With r2SCAN+rVV10, we obtain for scheelite-type YVO4 (I41/a) a net magnetic moment μ of 0.00 μB per atom. Calculations on La2Sn2O7 (Fd-3m) with hybrid DFT (HSE06) yield a BTE-calculated a-axis lattice thermal conductivity κ_L at T = 300 K at the HSE06 level of 6.53 W/m·K, a κ_L along b at 300 K (BTE, HSE06) of 6.53 W/m·K, a phonon thermal conductivity along c at 300 K from Boltzmann transport calculations with the HSE06 hybrid functional of 6.53 W/m·K, a κ-weighted median phonon MFP (HSE06, BTE, 300 K) of 114.2 nm, an isotropic average of κ_l at 300 K in the absence of isotopic disorder (HSE06 Boltzmann transport calculation) of 6.57 W/m·K and a four-phonon scattering fraction for heat-carrying phonons at 300 K (BTE, HSE06) of 6.0 %. Measurements on Pd (Fm-3m) find a plasma energy of 5.46 eV (Drude fit by eye to infrared optical constants). With DFT (PBEsol), we obtain for cubic Pd (#225) a ρ_ph(300 K) along the most conductive axis of 8.03 μΩ-cm, a maximum-to-minimum directional resistivity ratio of 1.00, a resistivity due to phonon scattering at 77 K, calculated with Ziman's formula of 1.31 μΩ-cm, a phonon-limited temperature coefficient of resistivity α (300 K) of 0.358 % per K, a Drude relaxation time at 300 K of 10.9 fs and a DFT-PBEsol intraband plasma frequency of 7.49 eV. With DFT (PBEsol), we obtain for tetragonal ordered Mg0.5Cd0.5SnP2 (#82) (temperature: 300) a c-axis lattice thermal conductivity at 300 K (BTE, PBEsol) of 12.70 W/m·K.